Computed values

With PBEsol, we obtain for Al2GaBSb4 (space group P3m1) (remark: doubtful; metallic, and in good metals electrons carry most of the heat; the lattice part leaves out scattering by electrons, so may be too high) a lattice thermal conductivity κ_L along c at 300 K of 10.90 W/m·K. Calculations on SnPbLa2O6 (space group R-3) with PBEsol (remark: doubtful) yield a lattice thermal conductivity κ_L along c at 300 K of 1.933 W/m·K. With PBEsol, we obtain for ZnLiCsSe2 (space group I-4m2) (remark: doubtful) a lattice thermal conductivity κ_L along c at 300 K of 1.206 W/m·K. Calculations on 2H-MoTe2 (+1% [11-20] uniaxial strain) with rev-vdW-DF2 (remark: doubtful: the differences between the cells may be largely numerical noise or rounding) yield a lattice thermal conductivity κ_L along c at 300 K of 2.263 W/m·K. As measured, unstrained MoTe2 (P63/mmc) has a thermal conductivity of 2.5 W/(m K) (single crystal, along c, 300 K, TDTR).